Simulation summary

compound & symmetry & case & theory & remark & result & experiment \\
\hline
NaAsTe2 & R-3m & - & vdW-DF-cx & - & calculated smallest direct gap 1.097 eV & - \\
2H-GaCuO2 & - & - & DFT (PBEsol) & - & bulk modulus 168 GPa & GaCuO2 (delafossite, R-3m): bulk modulus = 202 GPa (powder) \\
PdNiRu2P2 & P-4m2, #115 & - & r2SCAN meta-GGA & - & volume 13.6 Å³/atom & - \\
AgLaMg4 & P4/mmm, #123 & - & DFT-LDA & - & calculated band gap 0.00 eV & - \\
ZnAg2Au & P4/mmm, #123 & on the lattice of AuCu2Zn & r2SCAN meta-GGA & - & phonon-limited resistivity at 300 K 3.2 μΩ cm & - \\
CsBr2 & C2/m & - & DFT (PBEsol) & - & lattice constant a 6.882 Å; lattice constant b 6.881 Å; lattice constant c 11.42 Å; density 3.769 g/cm³; mean distance to the nearest neighbour 2.978 Å; β of the conventional cell 107.5 ° & - \\
IrCsSe2 & R-3m, #166 & - & DFT (PBEsol) & - & hole mass (harmonic mean over directions) 0.621 m_e; shear modulus (Hill average) 35.77 GPa; Young's modulus (Hill average) 90.36 GPa; elastic constant C11 143.2 GPa; elastic constant C12 42.07 GPa & - \\
PdCs2Se2 & Immm, #71 & - & HSE06 hybrid DFT & - & calculated band gap 1.89 eV & - \\
zinc-blende GaAs & F-43m & +2% biaxial strain in the (110) plane, other dimensions held & ωB97X & - & calculated band gap 4.95 eV & unstrained GaAs (F-43m): band gap = 1.42 eV (300 K) \\
Ga3TlO4Cl4 & Fmm2, #42 & - & HSE06+D3(BJ) & doubtful & hole mass (harmonic mean over directions) 1.998 m_e & - \\
AlInZn3S6 & R3, #146 & - & r2SCAN meta-GGA & - & mean electron mass 0.26 m_e & - \\
BaSe3 & Cmcm, #63 & - & r2SCAN meta-GGA & - & volume 34.3 Å³/atom & BaSe3 (P-421m): volume = 28.15 Å³/atom (diffraction) \\
Ag2SrTe2 & P-3m1, #164 & - & LDA (VWN) & - & mean electron mass 0.08 m_e & - \\
HgMg4S2Se3 & R3m, #160 & - & DFT (PBEsol) & - & hole mass (harmonic mean over directions) 0.296 m_e & - \\
NbScCaBaO6 & F-43m, #216 & - & DFT-LDA & - & mean electron mass 0.58 m_e & - \\
InAg2Ca & P4/mmm, #123 & - & HSE06 hybrid DFT & - & lowest optical phonon at the zone centre (negative if imaginary) 36.60 cm⁻¹ & - \\